Sc$_4$Se (Cmce) was studied in TM, where its mean atomic volume equals 24.1 Å3/atom. Within DFT-PBEsol, pyrite-type SiN$_2$ (uniaxial strain ε = +2.4% along [001]) is found to have a mean atomic volume of 7.4 Å3/atom. TiFePb (Cmcm) was studied in DFT-PBEsol, where its mean atomic volume equals 16.1 Å3/atom. Within DFT-PBEsol, V$_2$Ta$_3$Mo$_2$C$_7$ (R3m) is found to have a mean atomic volume of 10.1 Å3/atom. Hg$_5$STe$_4$ (Imm2) was studied in DFT-r2SCAN, where its mean atomic volume equals 33.5 Å3/atom. Cs2Cd2SbBi (P4mm) was studied in DFT (LDA), where its mean atomic volume equals 34.4 Å3/atom. Within PBEsol+D3(BJ), orthorhombic I (Cmce) is found to have a mean atomic volume of 35.7 Å3/atom. Experimentally, it has a volume of 42.63 Å³/atom (diffraction). Within DFT-r2SCAN, SnGe4Si7 (P3m1) (+1.5% biaxial strain in the (0001) plane) is found to have a mean atomic volume of 22.5 Å3/atom.